Simulation summary

| crystal | symmetry | theory | remark | formation energy from the elements [eV per atom] | expt. |
|---|---|---|---|---|---|
| monoclinic HfO2 | - | WC | doubtful: it includes the strain energy of another functional's geometry | -3.6 | formation enthalpy -1144.7 kJ/mol (monoclinic, 298 K) |
| NiMo | P4/mmm | r2SCAN | doubtful: it includes the strain energy of another functional's geometry | 0.1 | - |
| WMoSe2Te2 | P-6m2 | LDA | doubtful: it includes the strain energy of another functional's geometry | -0.4 | - |
| C14 Os2Y | P63/mmc | r2SCAN | - | -0.4 | formation enthalpy -74.4 kJ/mol (powder, direct synthesis calorimetry at 1473 K) |